Task: estimate the HISS result for Ti₂V₃Mn (space group R-3m, No. 166) (remark: without LO-TO splitting).
Answer: highest-frequency Γ mode without LO–TO splitting 345 cm-1

Task: estimate the GGA-PBEsol result for ordered NiGe₀.₅Si₀.₅ (space group Pmc2₁, No. 26).
Answer: wavenumber of the lowest-lying optical phonon at the Brillouin zone centre (negative if imaginary) 129.2 cm-1, λ 0.220 and electronic MFP λ_e (T = 300 K) 13.46 nm

Q: What does SG4 give for CdPbSe₂ (space group Pmc2₁, No. 26)?
A: The E_form is -0.40 eV per atom.

Q: What does HSE06 give for LaNi₂AsN (space group Cmcm, No. 63)?
A: The volume is 14.4 Å³/atom.

Task: estimate the HSE06+BSE result for BeSe (space group P-3m1, No. 164).
Answer: binding energy E_bind of the lowest momentum-direct exciton 0.549 eV and n at 589 nm including e–h interaction 2.491

Q: What does r²SCAN give for Mg₃Ca (space group Pm-3m, No. 221) (lattice parameters set to Mg₃Y values)?
A: The electron-phonon resistivity at 300 K is 7.2 uOhm cm.

Task: estimate the TASK result for Rb₂AgIrCl₆ (space group P-3m1, No. 164).
Answer: calculated bandgap 2.60 eV

Measurements on KZrF5 (P-1) find a volume of 13.64 Å³/atom (293 K, diffraction).
Q: What does r²SCAN give for KZrF₅ (space group Immm, No. 71)?
A: The volume is 20.2 Å³/atom.